rhombohedral ReCl6 (space group R-3), at a pressure of 6 GPa; PBEsol; density of states within about 0.2 eV of the Fermi energy 0.564 states/eV per atom; spin polarization ratio near the Fermi energy 40.36 %; largest on-site spin moment 0.714 μB
hexagonal MgCo6Ge3Si3 (space group P-6m2); PBE; density of states within about 0.4 eV of the Fermi energy 0.536 states/eV per atom
rhombohedral CoGe (space group R-3m); PBEsol; density of states within about 0.2 eV of the Fermi energy 0.842 states/eV per atom; mean carrier speed at the Fermi energy 3.391 10⁵ m/s; spin polarization ratio near the Fermi energy -14.73 %; largest on-site spin moment 0.168 μB
Mo2ReS5Se, sheet, +1.6% in-plane biaxial strain; r²SCAN (remark: doubtful); electron work function 4.29 eV
trigonal HfW2Mo3N6 (space group P-3m1), at a pressure of 8 GPa; PBEsol; density of states within about 0.4 eV of the Fermi energy 0.382 states/eV per atom
ilmenite-type LiNbO3 (space group R-3), +2.4% biaxial strain in the (10-10) plane; PBEsol; E_strain 4.892 meV atom⁻¹; average in-plane stress (tensile positive) 3.185 GPa
tetragonal ZnGaAlSe4 (space group I-4); PET-OMat-S+D3(BJ) (machine-learned potential); wavenumber of the lowest-lying optical phonon at the Brillouin zone centre (negative if imaginary) 78.15 cm-1
WSTe (space group P3m1), on the lattice of HfSTe; rVV10 (remark: doubtful); density of states within about 0.2 eV of the Fermi energy 0.509 states/eV per atom
hexagonal TaN (space group P6_3/mmc); optB88-vdW; average volume per atom 10.8 Å³/atom; vs measured: volume = 9.89 Å³/atom (diffraction)
monoclinic In4Al2As5Sb (space group Cm), (100) biaxial strain, ε = -1%; r²SCAN; lattice parameter a 14.18 angstrom; b 4.234 angstrom; c 11.97 angstrom; density ρ 5.146 g cm⁻³; ⟨dNN⟩ 2.527 angstrom; shortest As–neighbor distance in the first coordination shell 2.435 angstrom
rhombohedral InAlO3 (space group R-3c); MACE-MPA-0 (machine-learned potential); enthalpy of formation -2.35 eV/atom
orthorhombic TiVCSn (space group Pmm2), at a pressure of 10 GPa; PBE; lattice parameter a 2.910 angstrom; b 2.985 angstrom; c 7.352 angstrom; density ρ 5.968 g cm⁻³; ⟨dNN⟩ 2.143 angstrom; average Ti-site bond length (8 nearest neighbors) 2.833 angstrom
trigonal SiSSe (space group P3m1), with the lattice vectors of GeSSe; PET-OMat-S+D3(BJ) (machine-learned potential); Voigt–Reuss–Hill shear modulus 20.49 GPa; VRH-averaged elastic modulus E 50.53 GPa; second-order elastic constant C11 112.8 GPa; second-order elastic constant C12 30.67 GPa; second-order elastic constant C13 8.12 GPa; second-order elastic constant C33 29.83 GPa
NaNbO3 (space group R3m), +6.75% shear strain between [1-100] and [11-20]; PET-OMat-S (machine-learned potential) (remark: doubtful: the cells may differ in a second way, such as a distortion that only some of them made, so their differences needn't come from the stated change); E_strain 5.767 meV atom⁻¹; shear component of the stress tensor 2.438 GPa
GeBiInS4, sheet; PBEsol (remark: doubtful); electron affinity (EA) 6.01 eV
orthorhombic AgCu3Ni2Sn2 (space group Amm2), (010) biaxial strain, ε = +3%; optB86b-vdW; density of states within about 0.2 eV of the Fermi energy 0.474 states/eV per atom
SrHfO3 (space group P63/mmc), on the lattice of SrTiO3; AM05; hole conductivity effective mass (directional harmonic mean) 1.732 m₀
Sc4COCl4, sheet; r²SCAN; electron work function 4.32 eV
Ba2CaTi3O9 (space group P-3m1); PBEsol; average volume per atom 12.1 Å³/atom
Zr2CS MAX phase (space group P6_3/mmc), (11-20) in-plane biaxial strain of +2.4%, no out-of-plane cell relaxation; PBEsol; density of states within about 0.2 eV of the Fermi energy 0.203 states/eV per atom; E_strain 22.19 meV atom⁻¹; average in-plane stress (tensile positive) 9.471 GPa
Nb4CN3 (space group P3m1), P3m1 order with 12% unlike pairs; PET-OMat-S (machine-learned potential); average volume per atom 11.3 Å³/atom
rhombohedral BiVO3 (space group R3m); PBEsol; enthalpy of formation -1.77 eV/atom
cubic HfO2; LAK; calculated energy gap 4.48 eV; vs measured: HfO2 (phase not stated): band gap = 5.65 eV (300 K)
tetragonal CrTi5ZrN7 (space group I4mm); MACE-MPA-0 (machine-learned potential); K0 228 GPa
rhombohedral BaSnF6 (space group R-3), (0001) biaxial strain, ε = +1.5%; PBEsol; calculated energy gap 5.21 eV
monoclinic CdSnO3 (space group C2/m); AM05 (remark: doubtful: the gap is so narrow that the bands may be crossed or inverted); calculated energy gap 0.13 eV; vs measured: CdSnO3 (perovskite): band gap = 3.0 eV
hexagonal InGa3N4 (space group P6_3mc); PBEsol; average volume per atom 12.3 Å³/atom
RuCoNi (space group I4mm); PBE; net magnetic moment μ 0.50 μB/atom
fcc Ru; r²SCAN; average volume per atom 13.6 Å³/atom; vs measured: Ru (P63/mmc): volume = 13.55 Å³/atom (diffraction)
orthorhombic LuZrTaV (space group Pmm2); PBEsol; average volume per atom 19.5 Å³/atom
tetragonal TiWO5 (space group I4mm); PBE0; calculated energy gap 2.73 eV
hexagonal Sb2GaP3 (space group P-6m2); MACE-MPA-0 (machine-learned potential); enthalpy of formation 0.20 eV/atom